DFT results

Crystal & Space group & Case & Method & Volume [Å³/atom] & lab value \\
\hline
monoclinic CoPdSi$_{2}$ & P2$_{1}$, No. 4 & (100) in-plane biaxial strain of +3% & GGA-PBE & 12.9 & - \\
Na5Cl4Br & R-3m & - & GGA-PBEsol & 22.7 & - \\
InGa2Al3P6 & P31m & - & PET-MAD-S 1.6 (machine-learned potential) & 21.2 & - \\
orthorhombic Si$_{3}$GeSn$_{2}$ & Imm2, No. 44 & (001) in-plane biaxial strain of -1% & GFN1-xTB (tight binding) & 25.3 & - \\
tetragonal Fe$_{6}$PtNi & P4/mmm, No. 123 & - & GGA-PBEsol & 11.8 & - \\
tetragonal ZnCdAl & P4mm, No. 99 & ε_[110] = -2%, uniaxial & PBE+D3(BJ) & 18.1 & - \\
trigonal Ga$_{2}$AlPAs$_{2}$ & P3m1, No. 156 & - & WC & 21.9 & - \\
cubic LuGa$_{3}$ & Pm$\bar{3}$m, No. 221 & - & DFT-LDA & 17.1 & volume = 18.11 Å³/atom (diffraction) \\
rhombohedral Sc$_{2}$InGaO$_{6}$ & R3, No. 146 & ε_[11$\bar{2}$0] = +2.4%, uniaxial & GGA-PBEsol & 11.5 & - \\
monoclinic HgZnS$_{2}$ & Cm, No. 8 & (010) in-plane biaxial strain of -0.75% & PBEsol+D3(BJ) & 21.7 & - \\
orthorhombic TiCoCuAl & Pmm2, No. 25 & - & DFT-LDA & 12.4 & - \\
monoclinic WCrO$_{6}$ & P2$_{1}$, No. 4 & - & PET-OMat-S (machine-learned potential) & 13.5 & - \\